crystal; symmetry; system; functional; remark; result; measured
delafossite YCuO2; R-3m; -; HSE06; -; computed E_g (direct) 4.057 eV; -
InGaAl4N3P3; Cm; -; HSE06; -; "largest normal-mode wavenumber at the simulation cell's Brillouin-zone center 706.8 1/cm; formation energy referenced to the Cm phases of Ga₂Al₄N₃P₃ and In₂Al₄N₃P₃ -2.493 meV atom⁻¹"; -
NbTi₂Se₆; R3̄, No. 148; -; r²SCAN+D3(BJ)-ATM; -; density of states within about 0.2 eV of the Fermi energy 0.465 states/eV per atom; -
ordered AgAl₀.₅Ga₀.₅O₂; P3̄m1, No. 164; m/n superlattice, m = 1, n = 1; PBEsol; -; "G_VRH 55.73 GPa; isotropic Young's modulus in the Voigt–Reuss–Hill (VRH) scheme 150.1 GPa; largest normal-mode wavenumber at the simulation cell's Brillouin-zone center 722.1 1/cm; polycrystalline Poisson's ratio ν (Hill average) 0.347"; -
MgCd2Te3; Cc; -; HISS+SOC; -; computed E_g (direct) 2.160 eV; -
zinc monosulfide (ZnS); P3m1, No. 156; -1% (101̄0) biaxial strain; PBEsol; -; computed bandgap 2.1 eV; unstrained ZnS (zincblende, F-43m): band gap = 3.8 eV (direct)
AgCaAlTe₃; P1, No. 1; -; SevenNet-l3i5 (machine-learned potential); doubtful; Debye temperature from elastic constants 160.2 K; -
FeCo; Amm2; -; MACE-MPA-0 (machine-learned potential); -; mean atomic volume 12 Å³/atom; FeCo (Pm-3m): volume = 11.66 Å³/atom (diffraction)
Ag₂SrSnCl₆; R3, No. 146; -; rev-vdW-DF2; -; mean atomic volume 28 Å³/atom; -
HfGeP; P4/nmm; -; PET-MAD-S 1.6 (machine-learned potential); -; "G_VRH 67.94 GPa; isotropic Young's modulus in the Voigt–Reuss–Hill (VRH) scheme 170.4 GPa; C11 217.8 GPa; C12 61.33 GPa; C13 63.86 GPa; C33 225.1 GPa"; -
SrCuP; P63/mmc; -; AM05; -; density of states within about 0.2 eV of the Fermi energy 0.110 states/eV per atom; -
Cs₂YbCl₄; I4/mmm, No. 139; +0.75% (001) biaxial strain; SevenNet-0+D3(BJ) (machine-learned potential); -; mean atomic volume 35 Å³/atom; -